Task: estimate the r2SCAN result for CdSnPAs [#160] (remark: without LO-TO splitting).
Answer: highest optical phonon frequency at Γ 328 1/cm

Task: estimate the r2SCAN result for Cd2PbO4 [C2/m] (remark: without LO-TO splitting).
Answer: highest optical phonon frequency at Γ 576 1/cm

Task: estimate the BEEF-vdW result for Cl [#14] (P = 3 GPa) (remark: doubtful: it relaxed to a cell whose proportions differ from the given one's by over 8%; without LO-TO splitting).
Answer: highest optical phonon frequency at Γ 465 1/cm
In the lab, Cl (Cmce) at ambient pressure shows a highest zone-centre phonon of 539 cm⁻¹ (Raman spectroscopy).

Task: estimate the vdW-DF-cx result for CaAg₅ [#216] (remark: without LO-TO splitting).
Answer: highest optical phonon frequency at Γ 274 1/cm

Q: What does optB88-vdW give for 4H-SnS2 [P63mc] (+1.5% shear strain between [1-100] and [11-20]) (remark: without LO-TO splitting)?
A: The highest optical phonon frequency at Γ is 334 1/cm.
Measurements on unstrained SnS2 (P-3m1) find a highest zone-centre phonon of 339 cm⁻¹ (single crystal, room-temperature far-infrared reflectivity).

Task: estimate the PET-MAD-S 1.6+D3(BJ) (machine-learned potential) result for PSe2S3F [P1] (remark: without LO-TO splitting).
Answer: highest optical phonon frequency at Γ 765 1/cm

Q: What does PBEsol give for Mg2ZnN2 [I4/mmm] (remark: without LO-TO splitting)?
A: The highest optical phonon frequency at Γ is 721 1/cm.

Task: estimate the r2SCAN result for Pb₂Zn₂Se₃Te [#160] (remark: without LO-TO splitting).
Answer: highest optical phonon frequency at Γ 202 1/cm

Q: What does SevenNet-l3i5 (machine-learned potential) give for Er₂BiTe [#166] (remark: without LO-TO splitting)?
A: The highest optical phonon frequency at Γ is 102 1/cm.

Q: What does LDA give for SrMgBiH [#129] (remark: without LO-TO splitting)?
A: The highest optical phonon frequency at Γ is 806 1/cm.

Task: estimate the MEAM (force field) result for Fe5Ni [P4/mmm] (remark: not the ground state; doubtful: it relaxed to a cell whose proportions differ from the given one's by over 8%; without LO-TO splitting).
Answer: highest optical phonon frequency at Γ 254 1/cm

Q: What does HSE06 give for NbMo3 [Immm] (remark: without LO-TO splitting)?
A: The highest optical phonon frequency at Γ is 276 1/cm.